Relaxed structures from a DFT study of Sb on Ga's site in GaN (P63mc)

They can include metastable forms, forms that only their symmetry keeps from distorting, and reference structures, such as a clean host or a free molecule. Many lattices were held, and may come from another functional.

A supercell with the defect (35 Ga, 36 N and 1 Sb atoms, charge +1, net moment 1 μB), relaxed in r2SCAN:
72
Lattice="9.567 0 0 4.7835 8.2853 0 0 0 10.3854" pbc="T T T"
Sb 9.567 1.839 0.028
Ga 3.235 1.853 0.011
Ga 6.336 1.853 0.01
Ga 4.787 4.606 0.003
Ga 7.946 4.637 0.011
Ga 11.194 4.637 0.011
Ga 6.395 7.325 0.01
Ga 12.744 7.324 0.01
Ga 9.57 7.367 0.006
N 3.184 1.838 1.96
N 6.379 1.837 1.959
N 4.781 4.601 1.954
N 7.974 4.599 1.96
N 11.156 4.6 1.96
N 6.376 7.367 1.959
N 9.565 7.363 1.956
N 12.754 7.367 1.959
N 9.566 1.841 2.162
Ga 4.781 0.915 2.603
Ga 3.19 3.683 2.603
Ga 6.373 3.683 2.603
Ga 4.781 6.439 2.603
Ga 7.974 6.445 2.603
Ga 11.156 6.445 2.603
Ga 1.636 0.894 2.663
Ga 7.927 0.894 2.663
Ga 9.565 3.732 2.664
N 1.611 0.915 4.596
N 4.786 0.921 4.55
N 7.962 0.915 4.596
N 3.194 3.687 4.551
N 6.379 3.687 4.551
N 9.57 3.7 4.597
N 4.787 6.444 4.551
N 7.977 6.447 4.551
N 11.163 6.448 4.55
Ga 9.57 1.844 5.187
Ga 3.208 1.852 5.196
Ga 6.365 1.852 5.196
Ga 4.787 4.606 5.195
Ga 7.961 4.615 5.197
Ga 11.179 4.615 5.197
Ga 6.382 7.35 5.196
Ga 12.758 7.35 5.196
Ga 9.57 7.368 5.194
N 3.2 1.848 7.145
N 6.362 1.848 7.144
N 7.956 4.607 7.146
N 11.173 4.607 7.146
N 6.375 7.346 7.145
N 12.755 7.346 7.144
N 9.564 1.838 7.161
N 4.781 4.601 7.153
N 9.564 7.362 7.151
Ga 1.616 0.905 7.713
Ga 7.945 0.904 7.711
Ga 9.565 3.706 7.714
Ga 4.781 0.916 7.786
Ga 3.191 3.683 7.788
Ga 6.371 3.683 7.788
Ga 4.781 6.437 7.788
Ga 7.973 6.443 7.786
Ga 11.156 6.443 7.786
N 1.692 0.87 9.681
N 4.786 0.916 9.743
N 7.877 0.867 9.679
N 3.191 3.684 9.749
N 6.382 3.684 9.749
N 9.571 3.787 9.684
N 4.786 6.449 9.749
N 7.981 6.449 9.743
N 11.158 6.448 9.743

A supercell with the defect (95 Ga, 96 N and 1 Sb atoms, charge +1, net moment 1 μB), relaxed in r2SCAN:
192
Lattice="12.756 0 0 6.378 11.047 0 0 0 15.5782" pbc="T T T"
Ga 6.379 1.844 0.002
Sb 12.757 1.842 0.015
Ga 3.249 1.851 0.009
Ga 9.508 1.851 0.009
Ga 4.792 4.608 0.001
Ga 7.966 4.608 0.001
Ga 11.124 4.65 0.009
Ga 14.389 4.65 0.009
Ga 6.379 7.357 0.001
Ga 9.566 7.364 0.002
Ga 12.757 7.372 0.002
Ga 15.948 7.364 0.002
Ga 7.995 10.071 0.009
Ga 11.168 10.124 0.002
Ga 14.345 10.124 0.002
Ga 17.519 10.071 0.009
N 3.188 1.839 1.959
N 6.377 1.842 1.957
N 9.567 1.839 1.959
N 4.781 4.601 1.956
N 7.974 4.601 1.956
N 11.163 4.603 1.959
N 14.348 4.603 1.959
N 6.377 7.366 1.956
N 9.565 7.363 1.957
N 12.755 7.363 1.957
N 15.946 7.363 1.957
N 7.973 10.127 1.959
N 11.16 10.126 1.957
N 14.35 10.126 1.957
N 17.538 10.127 1.959
N 12.755 1.841 2.139
Ga 4.791 0.917 2.605
Ga 7.963 0.917 2.605
Ga 3.191 3.684 2.609
Ga 6.377 3.683 2.6
Ga 9.563 3.684 2.609
Ga 4.784 6.443 2.6
Ga 7.971 6.443 2.6
Ga 11.159 6.452 2.605
Ga 14.352 6.452 2.605
Ga 6.377 9.202 2.609
Ga 9.573 9.199 2.605
Ga 12.755 9.205 2.6
Ga 15.938 9.199 2.605
Ga 1.639 0.894 2.66
Ga 11.116 0.894 2.66
Ga 12.755 3.734 2.66
N 1.606 0.915 4.591
N 4.785 0.921 4.556
N 7.973 0.921 4.556
N 11.151 0.915 4.591
N 3.188 3.682 4.56
N 6.379 3.683 4.553
N 9.569 3.682 4.56
N 12.757 3.695 4.591
N 4.784 6.445 4.553
N 7.973 6.445 4.553
N 11.162 6.445 4.556
N 14.352 6.445 4.556
N 6.379 9.208 4.56
N 9.568 9.206 4.556
N 12.757 9.206 4.552
N 15.946 9.206 4.556
Ga 3.2 1.845 5.214
Ga 6.379 1.843 5.197
Ga 9.557 1.845 5.214
Ga 12.757 1.842 5.206
Ga 4.787 4.605 5.196
Ga 7.971 4.605 5.196
Ga 11.154 4.611 5.214
Ga 14.359 4.611 5.214
Ga 6.379 7.362 5.196
Ga 9.566 7.364 5.197
Ga 12.757 7.367 5.197
Ga 15.947 7.364 5.197
Ga 7.976 10.117 5.214
Ga 11.164 10.126 5.197
Ga 14.35 10.126 5.197
Ga 17.538 10.117 5.214
N 6.377 1.842 7.15
N 4.785 4.603 7.149
N 7.97 4.603 7.149
N 6.377 7.362 7.149
N 9.565 7.364 7.15
N 12.755 7.365 7.15
N 15.945 7.364 7.15
N 11.162 10.125 7.15
N 14.349 10.125 7.15
N 3.191 1.842 7.162
N 9.563 1.842 7.162
N 12.755 1.841 7.16
N 11.158 4.604 7.162
N 14.352 4.604 7.162
N 7.972 10.123 7.162
N 17.538 10.123 7.162
Ga 1.595 0.919 7.793
Ga 4.787 0.918 7.791
Ga 7.967 0.918 7.791
Ga 11.159 0.919 7.793
Ga 3.194 3.685 7.791
Ga 6.377 3.682 7.79
Ga 9.561 3.685 7.791
Ga 12.755 3.683 7.793
Ga 4.783 6.443 7.79
Ga 7.971 6.443 7.79
Ga 11.161 6.448 7.791
Ga 14.35 6.448 7.791
Ga 6.377 9.199 7.791
Ga 9.57 9.203 7.791
Ga 12.755 9.205 7.79
Ga 15.94 9.203 7.791
N 4.788 0.919 9.744
N 7.969 0.919 9.744
N 3.195 3.686 9.744
N 6.379 3.683 9.746
N 9.562 3.686 9.744
N 4.784 6.445 9.746
N 7.973 6.445 9.746
N 11.162 6.45 9.744
N 14.351 6.45 9.744
N 6.379 9.2 9.744
N 9.572 9.204 9.744
N 12.757 9.206 9.746
N 15.941 9.204 9.744
N 1.597 0.92 9.753
N 11.16 0.92 9.753
N 12.757 3.685 9.753
Ga 3.2 1.846 10.369
Ga 6.379 1.843 10.382
Ga 9.558 1.846 10.369
Ga 12.757 1.842 10.372
Ga 4.788 4.605 10.384
Ga 7.97 4.605 10.384
Ga 11.154 4.61 10.369
Ga 14.36 4.61 10.369
Ga 6.379 7.361 10.384
Ga 9.566 7.365 10.382
Ga 12.757 7.367 10.383
Ga 15.947 7.365 10.382
Ga 7.975 10.116 10.369
Ga 11.164 10.126 10.383
Ga 14.349 10.126 10.383
Ga 17.539 10.116 10.369
N 3.202 1.848 12.327
N 6.377 1.843 12.339
N 9.553 1.848 12.327
N 4.785 4.604 12.343
N 7.97 4.604 12.343
N 11.148 4.61 12.327
N 14.362 4.61 12.327
N 6.377 7.362 12.343
N 9.564 7.363 12.339
N 12.755 7.365 12.341
N 15.946 7.363 12.339
N 7.972 10.111 12.327
N 11.161 10.126 12.341
N 14.349 10.126 12.341
N 17.538 10.111 12.327
N 12.755 1.841 12.354
Ga 1.622 0.904 12.904
Ga 11.133 0.904 12.904
Ga 12.755 3.714 12.904
Ga 4.79 0.918 12.973
Ga 7.965 0.918 12.973
Ga 3.193 3.685 12.972
Ga 6.377 3.682 12.979
Ga 9.561 3.685 12.972
Ga 4.783 6.443 12.979
Ga 7.971 6.443 12.979
Ga 11.159 6.451 12.973
Ga 14.352 6.451 12.973
Ga 6.377 9.199 12.972
Ga 9.571 9.2 12.973
Ga 12.755 9.205 12.979
Ga 15.939 9.2 12.973
N 1.7 0.861 14.877
N 4.8 0.916 14.933
N 7.957 0.916 14.933
N 11.058 0.861 14.877
N 3.189 3.683 14.937
N 6.379 3.682 14.938
N 9.568 3.683 14.937
N 12.757 3.804 14.877
N 4.784 6.445 14.938
N 7.974 6.445 14.938
N 11.159 6.461 14.933
N 14.355 6.461 14.933
N 6.379 9.207 14.937
N 9.58 9.195 14.933
N 12.757 9.206 14.936
N 15.933 9.195 14.933

A supercell with the defect (35 Ga, 36 N and 1 Sb atoms, charge +1, net moment 1 μB), relaxed in HSE06 with r2SCAN's correction to the forces for the k-mesh:
72
Lattice="9.5511 0 0 4.7755 8.2715 0 0 0 10.3603" pbc="T T T"
Sb 9.558 1.745 0.035
Ga 3.242 1.854 0.008
Ga 6.314 1.856 0.009
Ga 4.777 4.608 0.002
Ga 7.936 4.608 0.017
Ga 11.169 4.607 0.017
Ga 6.392 7.314 0.004
Ga 9.553 7.35 0.005
Ga 12.714 7.315 0.004
N 4.771 4.603 1.95
N 3.177 1.843 1.954
N 6.365 1.844 1.955
N 7.956 4.6 1.96
N 11.137 4.601 1.96
N 6.365 7.366 1.952
N 9.547 7.355 1.953
N 12.729 7.366 1.952
N 9.544 1.875 2.14
Ga 1.626 0.907 2.65
Ga 4.771 0.918 2.593
Ga 3.183 3.685 2.598
Ga 6.359 3.685 2.599
Ga 4.772 6.439 2.591
Ga 7.957 6.442 2.597
Ga 11.137 6.442 2.597
Ga 7.915 0.906 2.651
Ga 9.547 3.744 2.66
N 4.777 0.922 4.536
N 3.186 3.687 4.543
N 6.368 3.687 4.543
N 4.777 6.439 4.537
N 7.963 6.438 4.542
N 11.142 6.438 4.543
N 1.605 0.919 4.579
N 7.949 0.919 4.58
N 9.552 3.699 4.59
Ga 9.552 1.845 5.173
Ga 3.202 1.854 5.176
Ga 6.352 1.854 5.178
Ga 4.776 4.604 5.181
Ga 7.949 4.608 5.193
Ga 11.155 4.608 5.193
Ga 6.37 7.341 5.178
Ga 12.734 7.341 5.18
Ga 9.552 7.358 5.181
N 3.198 1.848 7.118
N 6.347 1.848 7.12
N 9.548 1.823 7.144
N 4.772 4.596 7.135
N 7.952 4.59 7.144
N 11.144 4.591 7.144
N 6.368 7.33 7.124
N 9.548 7.349 7.135
N 12.728 7.331 7.126
Ga 1.623 0.901 7.682
Ga 7.923 0.902 7.685
Ga 9.548 3.675 7.72
Ga 4.772 0.914 7.764
Ga 3.187 3.676 7.769
Ga 6.358 3.677 7.769
Ga 4.773 6.43 7.765
Ga 7.962 6.427 7.768
Ga 11.135 6.428 7.769
N 1.732 0.868 9.637
N 7.831 0.874 9.643
N 4.779 0.91 9.719
N 3.189 3.68 9.727
N 6.366 3.681 9.727
N 9.552 3.678 9.714
N 4.777 6.447 9.723
N 7.975 6.416 9.723
N 11.133 6.417 9.723

A supercell with the defect (35 Ga, 36 N and 1 Sb atoms, charge +1, net moment 1 μB), relaxed in PBEsol with r2SCAN's correction to the forces for the k-mesh:
72
Lattice="9.5416 0 0 4.7708 8.2633 0 0 0 10.3637" pbc="T T T"
Ga 3.228 1.849 0.013
Ga 6.32 1.849 0.013
Sb 9.544 1.842 0.021
Ga 4.774 4.593 0.004
Ga 7.923 4.627 0.012
Ga 11.166 4.628 0.013
Ga 6.377 7.304 0.013
Ga 9.544 7.348 0.007
Ga 12.712 7.304 0.013
N 4.768 4.588 1.95
N 3.175 1.832 1.956
N 6.361 1.832 1.956
N 7.951 4.586 1.956
N 11.127 4.586 1.956
N 6.358 7.345 1.956
N 9.539 7.342 1.952
N 12.72 7.345 1.956
N 9.539 1.832 2.143
Ga 4.768 0.911 2.599
Ga 3.181 3.672 2.599
Ga 6.355 3.672 2.599
Ga 4.768 6.42 2.599
Ga 7.953 6.427 2.599
Ga 11.125 6.427 2.599
Ga 1.631 0.89 2.655
Ga 7.905 0.89 2.656
Ga 9.539 3.72 2.655
N 4.774 0.918 4.541
N 3.186 3.676 4.541
N 6.362 3.676 4.541
N 4.774 6.426 4.542
N 7.957 6.431 4.541
N 11.133 6.431 4.541
N 1.606 0.913 4.584
N 7.942 0.913 4.584
N 9.545 3.689 4.584
Ga 3.199 1.847 5.186
Ga 6.349 1.847 5.186
Ga 9.545 1.839 5.176
Ga 4.774 4.593 5.186
Ga 7.939 4.603 5.185
Ga 11.15 4.603 5.185
Ga 6.365 7.33 5.186
Ga 9.545 7.348 5.185
Ga 12.725 7.33 5.186
N 3.191 1.843 7.13
N 6.345 1.843 7.13
N 9.539 1.834 7.148
N 4.768 4.588 7.138
N 7.934 4.595 7.129
N 11.144 4.595 7.129
N 6.357 7.326 7.13
N 9.539 7.342 7.136
N 12.721 7.326 7.129
Ga 1.612 0.902 7.698
Ga 7.925 0.902 7.698
Ga 9.539 3.699 7.697
Ga 4.768 0.913 7.771
Ga 3.182 3.673 7.772
Ga 6.354 3.673 7.772
Ga 4.768 6.42 7.772
Ga 7.951 6.426 7.771
Ga 11.127 6.426 7.771
N 1.694 0.862 9.663
N 4.774 0.915 9.723
N 7.854 0.862 9.662
N 3.182 3.674 9.728
N 6.366 3.674 9.728
N 9.545 3.796 9.66
N 4.774 6.431 9.728
N 7.959 6.433 9.723
N 11.13 6.433 9.723
